Calculated properties

tetragonal Ti3CN2 (No. 139) / PBEsol / cell volume per atom 9 Å³/atom
cubic CsTlBr3 (No. 221) / PBE / cell volume per atom 40 Å³/atom
SrMg (Cmmm) / r2SCAN / cell volume per atom 37 Å³/atom
orthorhombic PtPdGeSi (No. 31) / LDA / cell volume per atom 15 Å³/atom
rock-salt titanium carbide (No. 225) / r2SCAN / cell volume per atom 10 Å³/atom; vs experiment: volume = 10.13 Å³/atom (diffraction)
Y2ScInAl8N12 (Cm) / PBEsol / cell volume per atom 12 Å³/atom
Ni3Ge2 (P-6m2) / PET-OMat-S (machine-learned potential) / cell volume per atom 13 Å³/atom
cubic NbNiSi (No. 216) / PET-OMat-S (machine-learned potential) / cell volume per atom 15 Å³/atom
cubic Rb2MnHgF6 (No. 225) / PET-OMat-S (machine-learned potential) / cell volume per atom 18 Å³/atom
tetragonal Hg2ZnCdTe4 (No. 121) / revPBE+D3(BJ) / cell volume per atom 33 Å³/atom
vacancy-ordered double perovskite cesium tellurium chloride / r2SCAN+SOC / cell volume per atom 33 Å³/atom; vs experiment: volume = 31.65 Å³/atom (diffraction)
YNb5VSn6 (Cmm2) / r2SCAN / cell volume per atom 21 Å³/atom
monoclinic Sc4YN5 (No. 12) / PBE / cell volume per atom 12 Å³/atom
monoclinic BiInTe3 (No. 12) / r2SCAN+D4 / cell volume per atom 34 Å³/atom
trigonal Zn3SeTe2 (No. 156) / PBE / cell volume per atom 27 Å³/atom
orthorhombic CdZn3S3Te (No. 25) / Stillinger-Weber (force field) / cell volume per atom 23 Å³/atom
orthorhombic PdNi3 (No. 47) / PBEsol / cell volume per atom 12 Å³/atom
BaSnO3 (I4/mcm) / rigid-ion Morse (force field) / cell volume per atom 14 Å³/atom; vs experiment: BaSnO3 (Pm-3m): volume = 13.87 Å³/atom (diffraction)
ThNi2P2 (P4/nmm) / r2SCAN / cell volume per atom 15 Å³/atom
rhombohedral SrZrO2 (No. 160) / MACE-MPA-0 (machine-learned potential) / cell volume per atom 18 Å³/atom
PbSi5C6 (Cm) / PBEsol / cell volume per atom 11 Å³/atom
orthorhombic Ru5Pt (No. 59) / PBEsol / cell volume per atom 14 Å³/atom
hexagonal SnSSe (No. 186) / PET-OMat-S+D3(BJ) (machine-learned potential) / cell volume per atom 24 Å³/atom
RhGe (Pnma) / PBEsol / cell volume per atom 15 Å³/atom; vs experiment: volume = 15.01 Å³/atom (diffraction)
tetragonal titanium disulfide (TiS2) (No. 122) / PBE / cell volume per atom 27 Å³/atom; vs experiment: TiS2 (C2/m): volume = 39.12 Å³/atom (diffraction)
Pt2AgCu4Al3 (Cm) / EAM (force field) (remark: doubtful: it relaxed to a cell whose proportions differ from the given one's by over 8%) / cell volume per atom 15 Å³/atom
Ti3Pt3GeSi2 (P-62m) / PET-OMat-S (machine-learned potential) / cell volume per atom 15 Å³/atom
Ru2GeSi (P21) / PBE / cell volume per atom 14 Å³/atom
monoclinic In3AlN4 (No. 8) / MACE-MPA-0 (machine-learned potential) / cell volume per atom 15 Å³/atom
monoclinic InSb2S4Cl (No. 12) / r2SCAN+D3(BJ) / cell volume per atom 24 Å³/atom; vs experiment: volume = 24.32 Å³/atom (293 K, diffraction)
orthorhombic In3PAs2 (No. 44) / PET-OMAD-S (machine-learned potential) / cell volume per atom 27 Å³/atom
cubic indium (In) (No. 229) / PET-OMat-S (machine-learned potential) / cell volume per atom 28 Å³/atom; vs experiment: In (I4/mmm): volume = 26.14 Å³/atom (diffraction)